Simulation summary

Formula, Space group, System, Theory, Remark, Result, observed
θ-Al2O3, C2/m, +1% uniaxial strain along [001], HSE06@PBE, -, calculated smallest direct gap 6.779 eV, "unstrained Al2O3 (α (corundum), R-3c): band gap = 9.0 eV (approximate value)"
NbW2Ge3Si3, I4mm, -2% biaxial strain in the (100) plane, DFT (r2SCAN), -, lattice constant c 23.86 Å; density 9.882 g/cm³; mean distance to the nearest neighbour 2.619 Å; shortest distance from W to its first shell of neighbours 2.609 Å; longest distance from W to its first shell of neighbours 2.693 Å; strain normal to the (100) plane 1.575 %, -
B2 TiRh, Pm-3m, -, PET-OMat-S (machine-learned potential), -, volume 15.0 Å³ per atom, TiRh (P4/mmm): volume = 14.95 Å³/atom (diffraction)
Sb2Te3, No. 166, "ε_[11-20] = +1.5%, uniaxial", PET-OMat-S+D3(BJ) (machine-learned potential), without LO-TO splitting, highest zone-center phonon frequency 158 cm⁻¹, "unstrained Sb2Te3 (rhombohedral, R-3m): highest zone-centre phonon = 165 cm⁻¹ (Raman spectroscopy)"
ordered Sn0.5Ge1.5SiN4, No. 44, "biaxial ε∥ = -2%, (001) plane", DFT (PBEsol), -, "hole mass (harmonic mean over directions) 0.924 m_e; energy relative to the unstrained cell 10.34 meV/atom; mean in-plane stress, positive in tension -8.099 GPa", -
As2Mg2Zn, No. 139, -, DFT (PBE), -, density of states within about 0.2 eV of the Fermi level 0.155 states/eV per atom, -
Ni7PdSi8, No. 8, -, PW91, doubtful: it includes the strain energy of another functional's geometry, formation energy -0.46 eV per atom, -
CaSO4, F-43m, -2% uniaxial strain along [111], DFT (PBE), -, lowest optical phonon at the zone centre (negative if imaginary) -40.21 cm⁻¹; mean electronic relative permittivity 1.836; long-wavelength refractive index (mean over directions) 1.355; birefringence (extraordinary less ordinary index) -0.003, "unstrained CaSO4 (anhydrite, Cmcm): electronic permittivity = 2.5 (polycrystal, at optical frequencies), size of the birefringence = 0.045 (at 589 nm); unstrained CaSO4 (anhydrite, orthorhombic): refractive index = 1.576 (at 589 nm)"
ordered In0.5Ga0.5Te, No. 187, -, MACE-MPA-0+D3(BJ) (machine-learned potential), -, lowest optical phonon at the zone centre (negative if imaginary) 18.28 cm⁻¹, -
half-Heusler MgPtSb, No. 216, -, DFT (LDA), -, volume 20.5 Å³ per atom, -
ordered PbZr0.5Ti0.5O3, No. 99, "67% unlike-species pairs, P4mm ordering", r2SCANh, doubtful: it includes the strain energy of another functional's geometry, energy relative to the I4mm order -13.44 meV/atom, -
FeCo2NiB2, Cm, +1% biaxial strain in the (010) plane, DFT (PBEsol), -, longest distance from B to its first shell of neighbours 2.150 Å; strain normal to the (010) plane -1.049 %, -
trirutile MgO6Ta2, -, -, DFT (PBEsol), -, formation energy -2.90 eV per atom, -
AlO3Y, No. 155, "ε_[0001] = -3%, uniaxial", DFT (LDA), doubtful, hole mass (harmonic mean over directions) 1.729 m_e, -
rock-salt AlAs, Fm-3m, +3% biaxial strain in the (001) plane, DFT (PBEsol), -, volume 19.0 Å³ per atom, unstrained AlAs (F-43m): volume = 22.67 Å³/atom (diffraction)
AlLa2LuO6, No. 187, -, optB88-vdW, -, hole mass (harmonic mean over directions) 2.142 m_e, -